DFT results

| Crystal | Space group | Case | Method | Result | experiment |
|---|---|---|---|---|---|
| Ir2Pb5 | C2/c | at the lattice parameters of Ir2In5 | GGA-PBEsol | near-Fermi-level density of states (DOS, window half-width ≈ 0.4 eV) 0.530 states/eV per atom | - |
| CoNi2Al | P4/mmm | - | GGA-PBEsol | atomic volume 10.9 Å^3/atom | - |
| SrLi2Pd | Cmcm | - | HSE | atomic volume 24.0 Å^3/atom | - |
| Cs3RbNa2BiAs | P3m1 | - | MACE-MPA-0 (machine-learned potential) | second-order elastic constant C44 7.16 GPa; Poisson's ratio (Hill) 0.259; isotropic aggregate VP 2.180 km/s; isotropic aggregate VS 1.244 km/s; elastic Debye temperature θD 115.4 K | - |
| LaNaSeSO8 | P3m1 | - | SevenNet-l3i5 (machine-learned potential) | minimum optical phonon frequency ω_min at the Γ point (imaginary modes negative) -86.02 cm^-1 | - |
| FeCo7 | Fmmm | - | GGA-PBEsol | heat of formation 0.02 eV/atom | - |
| CoAl6Ge2 | P-6 | -1.5% uniaxial strain along [11-20] | r²SCAN | atomic volume 16.2 Å^3/atom | - |
| MnCoGe | P63/mmc | - | r²SCAN | near-Fermi-level density of states (DOS, window half-width ≈ 0.2 eV) 0.399 states/eV per atom; near-EF spin polarization -2.01 %; largest local spin magnetic moment μ_spin 3.607 μ_B | ordered moment 2.4 μB (hexagonal Ni2In-type, for Mn, NMR) |
| body-centered cubic Ar | - | pressurized to 4 GPa | rVV10 | atomic volume 25.9 Å^3/atom | - |
| Zr5Si4 | R-3m | - | LDA | near-Fermi-level density of states (DOS, window half-width ≈ 0.2 eV) 0.356 states/eV per atom | - |
| CoPd4 | I4/mmm | parallel spins | r²SCAN | magnetic moment per atom 0.64 μB per atom | - |
| AuAsSe | P21/m | at 4.5 GPa | GGA-PBEsol | atomic volume 19.1 Å^3/atom | - |
| LaCoAs | I41md | on the lattice of LaPtAs | GGA-PBEsol | magnetic moment per atom 0.17 μB per atom | - |
| LaAg2BiO2Se2 | P4mm | - | HSE | calculated energy band gap 1.14 eV | - |
| CoNi3Cu2 | P3m1 | -1.2% uniaxial strain along [11-20] | GGA-PBEsol | strain averaged over the two transverse directions 0.354 % | - |
| CePd2Al3In5 | Cm | - | GGA-PBEsol | shortest Al–neighbor distance in the first coordination shell 2.474 Å; maximum distance from Al to its first-shell neighbors 3.019 Å | - |